DFT results

YFrPo2 in P6_3/mmc, #194, I_Po, dopant: I, 6.25%; HSE06; calculated widest DOS gap near the Fermi level EF 1.572 eV; calculated energy gap between occupied and unoccupied states 0.000 eV
Zn3CdS2Se2 in P-4m2, #115, Te_S, on 1 of 8 sublattice sites; HSE06; calculated widest DOS gap near the Fermi level EF 2.119 eV; calculated energy gap between occupied and unoccupied states 2.119 eV
AlIn3O6 in P-6m2, #187; LDA; calculated widest DOS gap near the Fermi level EF 1.168 eV; calculated energy gap between occupied and unoccupied states 1.168 eV
RuAg2Br6, v_Ag⁰ in a sheet, 36-atom host supercell; HSE12s (remark: doubtful); calculated widest DOS gap near the Fermi level EF 0.498 eV
M'-yttrium tantalate; vdW-DF; calculated widest DOS gap near the Fermi level EF 4.086 eV; calculated energy gap between occupied and unoccupied states 4.086 eV; vs measured: optical gap 5.1 eV (at an unstated temperature, from absorption and luminescence, on a powder)
BaZnS2O8 in P-3, neutral S vacancy, 36-atom cell; HSE06; calculated widest DOS gap near the Fermi level EF 3.308 eV; calculated energy gap between occupied and unoccupied states 3.308 eV; total spin moment per cell 6 μ_B; maximum atom-resolved spin moment 1.429 μ_B
tetragonal STO, Ir_Sr, on 1 of 8 sublattice sites; HSE06; calculated widest DOS gap near the Fermi level EF 2.425 eV; calculated energy gap between occupied and unoccupied states 2.425 eV; total spin moment per cell 3 μ_B; maximum atom-resolved spin moment 2.222 μ_B; vs measured: SrTiO3 (perovskite, I4/mcm): band gap 3.25 eV (single crystal, 8 K, time-gated photoluminescence)
K4CdCl6 (potassium hexachlorocadmate) in R-3c, #167; PBEsol; calculated widest DOS gap near the Fermi level EF 4.054 eV; calculated energy gap between occupied and unoccupied states 4.054 eV
WBa2O5 in Pnma, #62; TASK; calculated widest DOS gap near the Fermi level EF 3.699 eV; calculated energy gap between occupied and unoccupied states 3.699 eV; vs measured: band gap 3.9 eV (powder, UV-vis diffuse reflectance)
Zn2CaRb2S4 in C2/m, #12, In_Zn, on 1 of 8 sublattice sites; LDA (remark: doubtful: the moment doesn't fit the electron count, so bands are partly filled on this k-mesh); calculated widest DOS gap near the Fermi level EF 1.319 eV; calculated energy gap between occupied and unoccupied states 0.000 eV
Pb2GeBr6 in P-31m, #162; GW (G0W0 from r²SCAN); calculated widest DOS gap near the Fermi level EF 3.067 eV; calculated energy gap between occupied and unoccupied states 3.067 eV
Ba4B2N4O in Cmce, Cs substituting for Ba (10-fold site), 1 in 16; HSE06; calculated widest DOS gap near the Fermi level EF 3.933 eV; calculated energy gap between occupied and unoccupied states 0.000 eV